{"compound": "rutile GeO2", "space_group": "P42/mnm", "system": "+1.6% biaxial strain in the (001) plane", "method": "PBE", "E(ε) − E(0) [meV per atom]": 4.071, "avg. in-plane stress (+ = tension) [GPa]": 4.429}
{"compound": "Hf2TiO6", "space_group": "I4/mmm", "method": "PBE", "remark": "doubtful: it includes the strain energy of another functional's geometry", "formation energy [eV/atom]": -3.32}
{"compound": "tetragonal ZrO2", "space_group": "P4_2/nmc, tetragonal", "method": "HSE06", "theoretical Eg (direct) [eV]": 5.823, "measured": "ZrO2 (tetragonal, P42/nmc): smallest direct gap = 5.87 eV (film, nanostructure, 5 nm layers in Al2O3 nanolaminate, Al2O3 absorption subtracted, optical transmission and reflection)"}
{"compound": "tetragonal CdPbS2", "space_group": "P-4m2, tetragonal", "method": "MACE-MPA-0 (machine-learned potential)", "formation energy [eV/atom]": -0.46}
{"compound": "3R-CuInO2", "method": "AM05", "formation energy [eV/atom]": -1.06}
{"compound": "tetragonal La2Co2O3Se2", "space_group": "I4/mmm, tetragonal", "system": "spins alternating (101) planes", "method": "PBEsol", "largest atomic spin magnetic moment [Bohr magnetons]": 1.527, "measured": "La2Co2O3Se2 (I4/mmm): ordered moment = 3.29 μB (for Co, neutron powder diffraction)"}
{"compound": "orthorhombic ordered Sc0.75In0.25N", "space_group": "Cmmm, orthorhombic", "method": "PBEsol", "incompressibility [GPa]": 204}
{"compound": "monoclinic In2GaAl3N6", "space_group": "Cm, monoclinic", "method": "PBEsol", "remark": "doubtful", "hole eff. mass (directional harmonic avg.) [m0]": 0.602}
{"compound": "Ga4Sb3As", "space_group": "P-43m", "method": "LDA", "remark": "doubtful", "electronic density of states near the Fermi level (within about 0.2 eV) [states/eV per atom]": 0.040}
{"compound": "rhombohedral CdInAlO4", "space_group": "R3m, rhombohedral", "method": "PBE+D3(BJ)", "theoretical bandgap energy [eV]": 1.09}
{"compound": "GeSnSTe", "space_group": "P4/mmm", "system": "at 4 GPa", "method": "PET-MAD-S 1.6 (machine-learned potential)", "average volume per atom [Å3/atom]": 24.8}
{"compound": "orthorhombic CdSnO3", "space_group": "Pnma, orthorhombic", "method": "WC", "theoretical Eg (direct) [eV]": 0.907, "measured": "band gap = 3.0 eV (powder)"}
{"compound": "rhombohedral YAlO3", "space_group": "R-3c, rhombohedral", "system": "+1.5% uniaxial strain along [0001], other dimensions held", "method": "HSE06@PBE", "theoretical bandgap energy [eV]": 7.05}
{"compound": "orthorhombic FeGe2", "space_group": "Fmmm, orthorhombic", "system": "+3% shear strain between [100] and [001]", "method": "SevenNet-0 (machine-learned potential)", "E(ε) − E(0) [meV per atom]": -0.052, "τ [GPa]": -0.042}
{"compound": "ZrSi2N4", "space_group": "Pm", "system": "+2% uniaxial strain along [100], other dimensions held", "method": "PBE", "theoretical Eg (direct) [eV]": 2.204}
{"compound": "trigonal ReTe2", "space_group": "P-3m1, trigonal", "method": "SCAN", "remark": "doubtful: it includes the strain energy of another functional's geometry", "energy difference ΔE with respect to the trigonal prismatic 2H phase [meV per atom]": 106.2}